compound & space group & case & theory & average volume per atom [Å^3/atom] & lab value \\
\hline
Y$_{6}$GaC$_{2}$Pb & P4/mmm & - & PET-OMAD-S (machine-learned potential) & 23 & - \\
SrMgSe$_{2}$ & R$\bar{3}$m & ε$_{biax}$ = +1.5% in the (0001) plane & DFT-PBE & 26 & - \\
AuFeTe$_{2}$ & Cm & +3% strain applied along the [100] axis & DFT-PBEsol & 27 & - \\
Pd4SiGe3 & Pm & at 20 GPa & DFT (LDA) & 14 & - \\
fcc indium & - & - & DFT (LDA) & 25 & In (I4/mmm): volume = 25.49 Å³/atom (diffraction) \\
TbAg2Ga & Fm-3m, #225 & uniaxially strained by -0.8% along [001] & PET-OMat-S (machine-learned potential) & 20 & - \\
KTlSnF$_{6}$ & P3m1 & - & AM05 & 17 & - \\
ZrHfCu2 & Pmma & at 8 GPa & DFT-PBE & 16 & - \\